Calculated properties

Crystal & Space group & Functional & Result & experiment \\
\hline
Cs3Sb2I9 & P-3m1 & DFT (r2SCAN) & lattice constant a 8.541 Å; lattice constant c 10.513 Å & a = 8.435, c = 10.39 Å (diffraction) \\
cubic Br1 Na1 O3 & P2$_1$3, #198 & PBE0 & lattice constant a 6.737 Å & a = 6.71 Å (gamma-irradiated to 14.84 Mrad, X-ray symmetric focusing camera) \\
CsCl-type GdRh & - & rev-vdW-DF2 & lattice constant a 3.435 Å & a = 3.435 Å (CsCl type, 298 K) \\
NbSe$_{3}$ & P2$_{1}$/m & vdW-DF3-opt2 & lattice constant a 10.031 Å; lattice constant b 3.479 Å; lattice constant c 15.531 Å; cell angle β 108.09 degrees & - \\
Tl$_{3}$PS$_{4}$ & Pnma & DFT (r2SCAN) & lattice constant a 8.908 Å; lattice constant b 10.944 Å; lattice constant c 9.103 Å & a = 8.733, b = 10.849, c = 8.959 Å (diffraction, on the paper's own axes) \\
TeCl$_{4}$ & C2/c & r2SCAN+rVV10 & lattice constant a 16.757 Å; lattice constant b 10.417 Å; lattice constant c 14.973 Å; cell angle β 116.80 degrees & - \\
Na$_{2}$Ti$_{3}$O$_{7}$ & P2$_{1}$/m & vdW-DF2 & lattice constant a 8.724 Å; lattice constant b 3.839 Å; lattice constant c 9.382 Å; cell angle β 101.87 degrees & - \\
cyanospinel K$_{2}$Cd(CN)$_{4}$ & - & DFT (PBE) & lattice constant a 13.045 Å & a = 12.87 Å (H1_1 (spinel type), diffraction) \\
NaCl-type SnTe & - & PBE+D3 & lattice constant a 6.306 Å & a = 6.32 Å (rock salt) \\
cubic ScF$_{3}$ & - & optB86b-vdW & lattice constant a 4.040 Å & a = 4.01 Å (cubic, A-site-vacant perovskite) \\
Pt$_{2}$B & P6$_{3}$/mmc & LAK & lattice constant a 2.977 Å; lattice constant c 10.426 Å & - \\
ScAu$_{2}$ & I4/mmm & r2SCAN0 & lattice constant a 3.515 Å; lattice constant c 8.797 Å & a = 3.508, c = 8.725 Å (MoSi2 type) \\
rock salt NbC & Fm$\bar{3}$m & optB86b-vdW & lattice constant a 4.473 Å & a = 4.462 Å (cubic, X-ray diffraction) \\
TaPt3 & P21/m & revTPSS & lattice constant a 4.868 Å; lattice constant b 5.534 Å; lattice constant c 9.272 Å; cell angle β 100.63 degrees & - \\
alpha-NaFeO2-type KBiSe$_{2}$ & - & optB86b-vdW & lattice constant a 4.268 Å; lattice constant c 22.920 Å & a = 4.264, c = 23.029 Å (298 K, synchrotron powder diffraction) \\
CaZn$_{2}$P$_{2}$ & P$\bar{3}$m1 & RPBE & lattice constant a 4.086 Å; lattice constant c 6.929 Å & a = 4.038, c = 6.836 Å (diffraction) \\